First-principles data

Crystal, Symmetry, Case, Method, Remark, Result, experimental value
monoclinic S3Sb4SeTe2, "Cm, monoclinic", "antimony-site bismuth (BiSb) (next to 6 Te), on 1 of 12 sublattice sites", r²SCAN0, -, calculated largest spacing between adjacent energy levels near the Fermi level 1.030 eV; calculated highest occupied to lowest unoccupied eigenvalue gap 1.030 eV, -
tetragonal AgInS2, -, -, BLYP, -, calculated largest spacing between adjacent energy levels near the Fermi level 0.411 eV; calculated highest occupied to lowest unoccupied eigenvalue gap 0.411 eV, "band gap 1.87 eV (chalcopyrite, 300 K)"
rhombohedral ordered W0.8Mo0.2S2, "R3m, rhombohedral", "sulfur-site iodine (IS) (site 5 of 10), on 1 of 30 sublattice sites", HSE06+D3(BJ), -, calculated largest spacing between adjacent energy levels near the Fermi level 0.657 eV; calculated highest occupied to lowest unoccupied eigenvalue gap 0.000 eV, -
orthorhombic MoS2Se2W, "Pmm2, orthorhombic", "sulfur-site fluorine (FS) (next to 1 Mo and 2 W), on 1 of 8 sublattice sites", DFT-PBEsol, -, calculated largest spacing between adjacent energy levels near the Fermi level 0.335 eV; calculated highest occupied to lowest unoccupied eigenvalue gap 0.335 eV, "MoS2Se2W (alloy, P63/mmc): optical gap 1.74 eV (nanostructure, UV-Vis absorbance)"
tetragonal BaCu2O2, "I41/amd, tetragonal", -, DSH, -, calculated largest spacing between adjacent energy levels near the Fermi level 3.432 eV; calculated highest occupied to lowest unoccupied eigenvalue gap 3.432 eV, -
tetragonal AgC2K, "P4/mmm, tetragonal", "neutral silver vacancy (VAg), 32-site supercell", DFT-HSE06, -, calculated largest spacing between adjacent energy levels near the Fermi level 2.535 eV; calculated highest occupied to lowest unoccupied eigenvalue gap 0.441 eV; total spin moment per cell 1 Bohr magnetons; highest spin magnetic moment among all atomic sites 0.168 Bohr magnetons, -
tetragonal As3CsMg2Zn2, "P-4m2, tetragonal", "neutral arsenic vacancy (VAs) (4-fold site), 32-site supercell", DFT-HSE06, "doubtful: a missing or small moment may come from starting with too little spin, or none", calculated largest spacing between adjacent energy levels near the Fermi level 0.567 eV; calculated highest occupied to lowest unoccupied eigenvalue gap 0.000 eV; total spin moment per cell 0.000 Bohr magnetons; highest spin magnetic moment among all atomic sites 0.000 Bohr magnetons, -
monoclinic Gd2O3, C2/m, -, DSH, -, calculated largest spacing between adjacent energy levels near the Fermi level 6.114 eV; calculated highest occupied to lowest unoccupied eigenvalue gap 6.114 eV; highest spin magnetic moment among all atomic sites 6.983 Bohr magnetons, "optical gap 5.1 eV (roughly, at an unstated temperature, by electron energy-loss spectroscopy, on a thinned polycrystal)"